Calculated properties

MACE-MPA-0 (machine-learned potential) run on CdZn3O4 (P-4m2) (remark: without LO-TO splitting) finished: highest zone-center phonon frequency = 510 cm⁻¹
rev-vdW-DF2 run on Se₄TeZn₅ (C2/m) finished: calculated band gap = 0.00 eV
r2SCAN+rVV10 run on Hf2SSe2Te (P3m1) finished: volume = 25.8 Å³ per atom
PBEsol run on Ge₇Si₃Sn₂ (P3m1), +4.5% [11̄00]/[112̄0] shear strain finished: lowest optical phonon at the zone centre (negative if imaginary) = 33.89 cm⁻¹
PBEsol run on CoGa₅La (P4/mmm) finished: density of states within about 0.2 eV of the Fermi level = 0.346 states/eV per atom
r2SCAN+D3(BJ) run on PS₂Sb₂ (C2/m) finished: volume = 23.5 Å³ per atom
HSE06 run on TaNb2Au6 (R-3m), at 4 GPa finished: density of states within about 0.2 eV of the Fermi level = 0.212 states/eV per atom
r2SCAN run on Se₄SnZn₂ (I4̄), at a pressure of 3 GPa finished: calculated band gap = 1.34 eV
revTPSS run on Ag3AuTeSe (R3), +1.6% biaxial strain in the (0001) plane finished: volume = 23.7 Å³ per atom
PBEsol run on rutile-type IrO₂, -1.2% isotropic strain within the (110) plane finished: volume = 10.3 Å³ per atom [experimental value: unstrained IrO2 (P42/mnm): volume 10.68 Å³/atom (diffraction)]
rigid-ion Morse (force field) run on Ca₂O₁₀SiSnTi₂ (C2), +0.75% isotropic strain within the (010) plane finished: lowest optical phonon at the zone centre (negative if imaginary) = -33.41 cm⁻¹
PET-OMAD-S+D3(BJ) (machine-learned potential) run on BiISe (C2/m) finished: bulk modulus = 32 GPa
LDA run on Br₂Fr₂K₂O (I4/mmm) finished: formation energy = -1.70 eV per atom
PET-OMat-S (machine-learned potential) run on NaErSe2 (R-3m) finished: lowest optical phonon at the zone centre (negative if imaginary) = 100.3 cm⁻¹
r2SCAN+D3(BJ) run on Na₂O₆SSi (R3) finished: volume = 9.6 Å³ per atom
r2SCAN+rVV10 run on CaAg2SiSTe3 (Cm) finished: volume = 28.6 Å³ per atom
HSE06 run on Ti3Pt4 (I4/mmm), +0.8% uniaxial strain along [100] finished: lowest optical phonon at the zone centre (negative if imaginary) = 64.99 cm⁻¹
rSCAN run on MgS₄W (P2/c), -3% isotropic strain within the (100) plane finished: calculated band gap = 0.18 eV
LDA run on CCdN₂ (R3̄m) (remark: doubtful: it includes the strain energy of another functional's geometry) finished: formation energy = -0.03 eV per atom
r2SCAN run on AlGaIn₂Se₄ (P1), +1.6% isotropic strain within the (001) plane (remark: doubtful: this method may have relaxed the cell to another structure than the given one) finished: lowest optical phonon at the zone centre (negative if imaginary) = 25.25 cm⁻¹
PBEsol run on La₂P (I4₁/amd) finished: density of states within about 0.2 eV of the Fermi level = 1.237 states/eV per atom, shear modulus (Hill average) = 23.75 GPa, Young's modulus (Hill average) = 60.27 GPa, elastic constant C11 = 141.4 GPa, elastic constant C12 = 11.31 GPa, elastic constant C13 = 13.27 GPa
r2SCAN run on InMg₂NaS₂Se₂ (Fmm2) finished: mean electron effective mass = 0.27 electron masses
r2SCAN run on N₂Si (Pa3̄) finished: bulk modulus = 351 GPa [experimental value: bulk modulus 354 GPa]
r2SCAN+rVV10 run on Be3Mn3Se4Te2 (P3m1) (remark: not the ground state) finished: volume = 22.7 Å³ per atom